Calculated properties

silver indium telluride chalcopyrite | PET-OMat-S (machine-learned potential) | C44 17.84 GPa | Poisson's ratio (Voigt–Reuss–Hill average) 0.344 | polycrystalline longitudinal elastic wave velocity v$_{l}$ 3.041 km/s | transverse elastic wave velocity in the polycrystal 1.484 km/s | Debye temperature (elastic) 151.6 K [lab value: longitudinal speed of sound = 3.159 km/s (diamond-like, ceramic, ultrasonic resonance interference), transverse speed of sound = 1.5 km/s (at room temperature, by ultrasonic pulse-echo, on a polycrystal), Debye temperature = 155.9 K (extrapolated to 0 K)]
MoSi$_{7}$C$_{8}$ [No. 160] | PET-OMAD-S (machine-learned potential) | C44 109.5 GPa | Poisson's ratio (Voigt–Reuss–Hill average) 0.231
Al4NiAg3 [R-3m] | SevenNet-0 (machine-learned potential) | C44 35.23 GPa | maximum zone-centre phonon frequency ω$_{max}$ of the modelled cell 308.3 cm-1 | enthalpy of mixing ΔH$_{mix}$ from the R$\bar{3}$m end members AlAg and AlNi 40.87 meV atom⁻¹ | Poisson's ratio (Voigt–Reuss–Hill average) 0.391 | polycrystalline longitudinal elastic wave velocity v$_{l}$ 4.855 km/s | transverse elastic wave velocity in the polycrystal 2.053 km/s
TiTaNbC$_{3}$ [No. 156] | PET-MAD-S 1.6 (machine-learned potential) | C44 199.9 GPa
RhCuAl4 [I422] | PET-OMAD-S (machine-learned potential) | C44 23.57 GPa | Poisson's ratio (Voigt–Reuss–Hill average) 0.428
HfWN$_{2}$ [No. 164] | SevenNet-0 (machine-learned potential) | C44 82.13 GPa | Poisson's ratio (Voigt–Reuss–Hill average) 0.378 | polycrystalline longitudinal elastic wave velocity v$_{l}$ 6.049 km/s | transverse elastic wave velocity in the polycrystal 2.679 km/s | Debye temperature (elastic) 409.1 K
Hf$_{4}$CN$_{3}$ [No. 139] | MACE-MPA-0 (machine-learned potential) | C44 153.5 GPa | Poisson's ratio (Voigt–Reuss–Hill average) 0.257
Hf$_{4}$ZnSi [No. 97] | PET-OMAD-S (machine-learned potential) | C44 72.87 GPa
Zr3CN2 [P-3m1] | PET-MAD-S 1.6 (machine-learned potential) | C44 169.2 GPa
Mo$_{3}$CP$_{2}$ [No. 155] | PET-MAD-S 1.6 (machine-learned potential) | C44 185.2 GPa
Hf$_{3}$TiCN$_{3}$ [No. 99] | PET-OMAD-S (machine-learned potential) | C44 131.0 GPa | Poisson's ratio (Voigt–Reuss–Hill average) 0.229 | polycrystalline longitudinal elastic wave velocity v$_{l}$ 6.281 km/s | transverse elastic wave velocity in the polycrystal 3.726 km/s | Debye temperature (elastic) 549.9 K
ZrMoN2 [P-6m2] | PET-OMat-S (machine-learned potential) | C44 156.3 GPa
ordered W$_{0.5}$Mo$_{0.5}$S$_{2}$ [No. 187] | r2SCAN+D3(BJ) | C44 16.88 GPa | Poisson's ratio (Voigt–Reuss–Hill average) 0.215
CdHgZnTe$_{3}$ [No. 156] | Stillinger-Weber (force field) | C44 14.57 GPa | Poisson's ratio (Voigt–Reuss–Hill average) 0.329 | polycrystalline longitudinal elastic wave velocity v$_{l}$ 3.262 km/s | transverse elastic wave velocity in the polycrystal 1.646 km/s | Debye temperature (elastic) 173.3 K
Ni2MnFe [P4/mmm] | GGA-PBE | C44 108.7 GPa | largest atomic spin magnetic moment 3.380 Bohr magnetons | Poisson's ratio (Voigt–Reuss–Hill average) 0.301 | polycrystalline longitudinal elastic wave velocity v$_{l}$ 5.584 km/s | transverse elastic wave velocity in the polycrystal 2.978 km/s | Debye temperature (elastic) 434.5 K
In$_{4}$Ga$_{2}$P$_{3}$As$_{3}$ [No. 156] | GGA-PBEsol (remark: doubtful) | C44 28.43 GPa | Poisson's ratio (Voigt–Reuss–Hill average) 0.301 | hardness (Vickers, empirical estimate) 4.234 GPa